First-principles data

Co1 Cu2 Ni2 (R-3m, rhombohedral), -1% (0001) biaxial strain by PBEsol => volume 10.6 Å^3/atom
Cd1 Mg2 Te5 Zn2 (Imm2, orthorhombic), +1.5% (010) biaxial strain by PET-MAD-S 1.6+D3(BJ) (machine-learned potential) => volume 31.8 Å^3/atom
Bi1 Cs1 F6 (R-3, rhombohedral) by RPBE => volume 23.1 Å^3/atom [experiment: volume = 18.78 Å³/atom (diffraction)]
Au2 P2 Pb1 (Cmcm, orthorhombic), +0.75% (010) biaxial strain by PBE => volume 21.9 Å^3/atom [experiment: unstrained Au2 P2 Pb1 (Cmcm): volume = 20.64 Å³/atom (diffraction)]
Ag2 Si2 Sr1 (I4/mmm, tetragonal) by LDA => volume 19.0 Å^3/atom [experiment: volume = 20.11 Å³/atom (diffraction)]
Ge1 Se2 (P-3m1, trigonal) by rVV10 => volume 23.6 Å^3/atom
Al1 B1 N2 (Pmm2, orthorhombic), external pressure of 4 GPa by rev-vdW-DF2 => volume 10.7 Å^3/atom
ferroelectric LiNbO3, +2.4% (11-20) biaxial strain by PBE => volume 11.3 Å^3/atom [experiment: unstrained LiNbO3 (R3c): volume = 10.62 Å³/atom (293 K, diffraction)]